First-principles data

PET-MAD-S 1.6 (machine-learned potential) predicts that ordered Mg0.2Cd0.8S (R3m, No. 160) has a Voigt–Reuss–Hill shear modulus of 15.69 GPa, an E_VRH of 43.29 GPa, an elastic tensor component C11 of 85.87 GPa, an elastic tensor component C12 of 48.96 GPa, an elastic tensor component C13 of 43.48 GPa and an elastic tensor component C33 of 94.13 GPa.
DFT-HSE06 predicts that TaCu2Al (P4/mmm, No. 123) has a Voigt–Reuss–Hill shear modulus of 76.14 GPa, an E_VRH of 196.1 GPa, an elastic tensor component C11 of 248.4 GPa, an elastic tensor component C12 of 104.8 GPa, an elastic tensor component C13 of 127.5 GPa and an elastic tensor component C33 of 180.4 GPa.
SevenNet-0 (machine-learned potential) predicts that Nb11Fe (Immm, No. 71) has a Voigt–Reuss–Hill shear modulus of 14.95 GPa, an E_VRH of 43.62 GPa, a Poisson's ratio νH in the Hill approximation of 0.459, a vL (polycrystal) of 4.856 km/s, a shear sound speed (polycrystalline) of 1.333 km/s and a θD from the mean sound velocity of 173.6 K.
DFT-PBEsol predicts that GaAlB2As2P2 (Pm, No. 6) has a Voigt–Reuss–Hill shear modulus of 67.59 GPa, an E_VRH of 165.4 GPa, a highest Γ-point phonon frequency of the simulation cell of 680.3 cm^-1, a ΔE_mix vs. Pm GaAlB2P4 and Pm GaAlB2As4 of 11.05 meV/atom, a Poisson's ratio νH in the Hill approximation of 0.224 and a Vickers hardness (empirical model) of 10.21 GPa.
SevenNet-l3i5 (machine-learned potential) predicts that ScSbO4 (C2/m, No. 12) has a Voigt–Reuss–Hill shear modulus of 46.53 GPa, an E_VRH of 125.3 GPa, a Poisson's ratio νH in the Hill approximation of 0.347, a vL (polycrystal) of 6.635 km/s, a shear sound speed (polycrystalline) of 3.212 km/s and a θD from the mean sound velocity of 444.3 K.
rVV10 predicts that I8Br3Cl (P1, No. 1) has a Voigt–Reuss–Hill shear modulus of 4.05 GPa, an E_VRH of 11.02 GPa, a highest Γ-point phonon frequency of the simulation cell of 195.0 cm^-1, a ΔE_mix vs. C2 I2Br and C2 I2Cl of 0.520 meV/atom and a Poisson's ratio νH in the Hill approximation of 0.360.
MACE-MPA-0 (machine-learned potential) predicts that Y2AgGa (Amm2, No. 38) has a Voigt–Reuss–Hill shear modulus of 18.24 GPa, an E_VRH of 49.09 GPa, a Poisson's ratio νH in the Hill approximation of 0.346, a vL (polycrystal) of 3.584 km/s, a shear sound speed (polycrystalline) of 1.741 km/s and a θD from the mean sound velocity of 200.5 K.
MACE-MPA-0 (machine-learned potential) predicts that PdCoIn2 (Fm-3m, No. 225) has a Voigt–Reuss–Hill shear modulus of 35.93 GPa, an E_VRH of 98.56 GPa, an elastic tensor component C11 of 153.5 GPa, an elastic tensor component C12 of 115.3 GPa, an elastic tensor component C44 of 54.76 GPa and a Poisson's ratio νH in the Hill approximation of 0.372.
DFT-PBEsol gives In4Ga3AlAs8 (P-4m2, No. 115) a Voigt–Reuss–Hill shear modulus of 31.94 GPa, an E_VRH of 81.57 GPa, an elastic tensor component C11 of 108.8 GPa, an elastic tensor component C12 of 28.02 GPa, an elastic tensor component C13 of 46.34 GPa and an elastic tensor component C33 of 89.58 GPa.
MACE-MPA-0 (machine-learned potential) gives Rh7Co (Fm-3m, No. 225) (remark: not the ground state) a Voigt–Reuss–Hill shear modulus of 146.8 GPa, an E_VRH of 374.1 GPa, an elastic tensor component C11 of 416.5 GPa, an elastic tensor component C12 of 206.2 GPa, an elastic tensor component C44 of 183.5 GPa and a Poisson's ratio νH in the Hill approximation of 0.274.
GFN1-xTB (tight binding) predicts that TiMo2S5Se (P3m1, No. 156) (remark: doubtful: it relaxed to a cell whose proportions differ from the given one's by over 8%) has a Voigt–Reuss–Hill shear modulus of 22.09 GPa, an E_VRH of 58.15 GPa, an elastic tensor component C11 of 140.6 GPa, an elastic tensor component C12 of 44.91 GPa and an elastic tensor component C13 of 14.09 GPa.
DFT-PBEsol gives CaAgSb (P63mc, No. 186) a Voigt–Reuss–Hill shear modulus of 33.07 GPa, an E_VRH of 83.44 GPa, an elastic tensor component C11 of 114.8 GPa, an elastic tensor component C12 of 57.75 GPa, an elastic tensor component C13 of 29.85 GPa and an elastic tensor component C33 of 79.28 GPa.
DFT-PBEsol gives MgHgTe2 (P3m1) a Voigt–Reuss–Hill shear modulus of 12.02 GPa, an E_VRH of 32.67 GPa, an elastic tensor component C11 of 57.07 GPa, an elastic tensor component C12 of 33.30 GPa and an elastic tensor component C13 of 25.97 GPa.
MACE-MPA-0 (machine-learned potential) predicts that Na2AgAuS2 (P-6m2, No. 187) (remark: doubtful: the cell is unstable against strain in DFT) has a Voigt–Reuss–Hill shear modulus of 5.36 GPa, an E_VRH of 15.35 GPa, an elastic tensor component C11 of 80.78 GPa, an elastic tensor component C12 of 79.23 GPa, an elastic tensor component C13 of 16.94 GPa and an elastic tensor component C33 of 32.26 GPa.
DFT-PBEsol predicts that Ba2AuP (R3m) has a Voigt–Reuss–Hill shear modulus of 13.75 GPa, an E_VRH of 35.63 GPa, an elastic tensor component C11 of 46.11 GPa, an elastic tensor component C12 of 22.33 GPa and an elastic tensor component C13 of 19.71 GPa.
SevenNet-l3i5 (machine-learned potential) gives SnPtO4 (I41md, No. 109) a Voigt–Reuss–Hill shear modulus of 64.58 GPa, an E_VRH of 175.1 GPa, an elastic tensor component C11 of 387.7 GPa, an elastic tensor component C12 of 30.21 GPa, an elastic tensor component C13 of 157.6 GPa and an elastic tensor component C33 of 383.9 GPa.
SevenNet-0 (machine-learned potential) gives RbFeSe2 (I-4m2, No. 119) (remark: not the ground state) a Voigt–Reuss–Hill shear modulus of 12.12 GPa, an E_VRH of 31.23 GPa, an elastic tensor component C11 of 49.07 GPa, an elastic tensor component C12 of 12.68 GPa, an elastic tensor component C13 of 16.88 GPa and an elastic tensor component C33 of 32.68 GPa.
PET-OMat-S (machine-learned potential) predicts that Sc2InAl3Sb6 (Pm) has a Voigt–Reuss–Hill shear modulus of 18.96 GPa, an E_VRH of 50.20 GPa, a Poisson's ratio νH in the Hill approximation of 0.323, a vL (polycrystal) of 3.660 km/s, a shear sound speed (polycrystalline) of 1.870 km/s and a θD from the mean sound velocity of 210.7 K.
PET-MAD-S 1.6 (machine-learned potential) gives BaAu2SnSe4 (I222) a Voigt–Reuss–Hill shear modulus of 10.36 GPa, an E_VRH of 28.04 GPa, a Poisson's ratio νH in the Hill approximation of 0.353, a vL (polycrystal) of 2.578 km/s, a shear sound speed (polycrystalline) of 1.229 km/s and a θD from the mean sound velocity of 133.6 K.
PET-MAD-S 1.6 (machine-learned potential) predicts that K2TeCl4 (I4/mmm, No. 139) has a Voigt–Reuss–Hill shear modulus of 6.80 GPa, an E_VRH of 17.51 GPa, an elastic tensor component C11 of 31.05 GPa, an elastic tensor component C12 of 9.52 GPa, an elastic tensor component C13 of 5.79 GPa and an elastic tensor component C33 of 22.34 GPa.
PET-OMAD-S+D3(BJ) (machine-learned potential) predicts that LaAg2InO4 (P-3m1) has a Voigt–Reuss–Hill shear modulus of 10.76 GPa, an E_VRH of 31.12 GPa, an elastic tensor component C11 of 100.8 GPa, an elastic tensor component C12 of 72.52 GPa, an elastic tensor component C13 of 87.27 GPa and an elastic tensor component C33 of 237.1 GPa.
PET-MAD-S 1.6 (machine-learned potential) predicts that YInF4 (C2/c) has a Voigt–Reuss–Hill shear modulus of 15.16 GPa, an E_VRH of 35.22 GPa, a Poisson's ratio νH in the Hill approximation of 0.162, a vL (polycrystal) of 2.995 km/s, a shear sound speed (polycrystalline) of 1.903 km/s and a θD from the mean sound velocity of 235.6 K.
DFT-r2SCAN gives ordered Sc0.5In0.5N (Pmmm, No. 47) a Voigt–Reuss–Hill shear modulus of 125.0 GPa, an E_VRH of 310.1 GPa, a Poisson's ratio νH in the Hill approximation of 0.240, a vL (polycrystal) of 7.526 km/s and a shear sound speed (polycrystalline) of 4.401 km/s.
PET-OMat-S (machine-learned potential) predicts that V3Ta5 (P4/mmm) has a Voigt–Reuss–Hill shear modulus of 27.11 GPa, an E_VRH of 77.34 GPa, an elastic tensor component C11 of 225.5 GPa, an elastic tensor component C12 of 150.1 GPa, an elastic tensor component C13 of 150.1 GPa and an elastic tensor component C33 of 229.5 GPa.
PET-OMat-S (machine-learned potential) gives TiNbCN (P21/m, No. 11) a Voigt–Reuss–Hill shear modulus of 143.0 GPa, an E_VRH of 364.9 GPa, a Poisson's ratio νH in the Hill approximation of 0.276, a vL (polycrystal) of 8.413 km/s, a shear sound speed (polycrystalline) of 4.683 km/s and a θD from the mean sound velocity of 706.4 K. As measured, TiNbCN (alloy, Fm-3m) has a Young's modulus of 460 GPa (sound velocity) and a Poisson's ratio of 0.22 (sound velocity).
MACE-MPA-0 (machine-learned potential) predicts that KGaO2 (P63/mmc, No. 194) has a Voigt–Reuss–Hill shear modulus of 53.28 GPa, an E_VRH of 136.1 GPa, an elastic tensor component C11 of 181.9 GPa, an elastic tensor component C12 of 87.29 GPa, an elastic tensor component C13 of 39.62 GPa and an elastic tensor component C33 of 220.5 GPa.
SevenNet-0 (machine-learned potential) gives HfInSn (Cmcm, No. 63) a Voigt–Reuss–Hill shear modulus of 13.17 GPa, an E_VRH of 37.54 GPa, a Poisson's ratio νH in the Hill approximation of 0.425, a vL (polycrystal) of 3.170 km/s, a shear sound speed (polycrystalline) of 1.146 km/s and a θD from the mean sound velocity of 136.8 K.
MACE-MPA-0 (machine-learned potential) predicts that AlVO4 (F-43m, No. 216) has a Voigt–Reuss–Hill shear modulus of 21.29 GPa, an E_VRH of 59.38 GPa, an elastic tensor component C11 of 112.0 GPa, an elastic tensor component C12 of 84.88 GPa, an elastic tensor component C44 of 28.78 GPa and a Poisson's ratio νH in the Hill approximation of 0.395.
PET-OMAD-S (machine-learned potential) predicts that In2SeI4 (I4/mmm, No. 139) has a Voigt–Reuss–Hill shear modulus of 10.00 GPa, an E_VRH of 24.86 GPa, an elastic tensor component C11 of 34.56 GPa, an elastic tensor component C12 of 10.14 GPa, an elastic tensor component C13 of 6.86 GPa and an elastic tensor component C33 of 29.39 GPa.
DFT-HSE06 predicts that InSnSb (P63mc, No. 186) has a Voigt–Reuss–Hill shear modulus of 21.75 GPa, an E_VRH of 54.60 GPa, an elastic tensor component C11 of 62.80 GPa, an elastic tensor component C12 of 30.10 GPa, an elastic tensor component C13 of 23.19 GPa and an elastic tensor component C33 of 57.45 GPa.
PET-OMAD-S (machine-learned potential) gives MgBePb2P4 (I-4, No. 82) a Voigt–Reuss–Hill shear modulus of 27.13 GPa, an E_VRH of 70.61 GPa, an elastic tensor component C11 of 78.94 GPa, an elastic tensor component C12 of 47.82 GPa, an elastic tensor component C13 of 47.34 GPa and an elastic tensor component C33 of 91.60 GPa.
PET-OMat-S (machine-learned potential) predicts that BaAuMg2Si (I4mm, No. 107) has a Voigt–Reuss–Hill shear modulus of 23.94 GPa, an E_VRH of 61.31 GPa, an elastic tensor component C11 of 83.43 GPa, an elastic tensor component C12 of 21.39 GPa, an elastic tensor component C13 of 35.96 GPa and an elastic tensor component C33 of 65.44 GPa.